Computed values

Within DFT (LDA), Ag2NiSn [No. 129] (remark: doubtful: it includes the strain energy of another functional's geometry) is found to have a ΔHf of -0.05 eV per atom.
Experimentally, MoS2 (P63/mmc) has a formation enthalpy of -276 kJ/mol, or -0.952 eV per atom. 3R-moly disulfide [No. 160] was studied in PET-OMat-S+D3(BJ) (machine-learned potential), where its ΔHf equals -1.01 eV per atom.
AlN4Sc2Y [No. 25] was studied in PET-OMat-S (machine-learned potential), where its ΔHf equals -1.56 eV per atom.
AlIn2N8Sc4Y [No. 6] was studied in DFT-PBE (remark: doubtful: it includes the strain energy of another functional's geometry), where its ΔHf equals -1.16 eV per atom.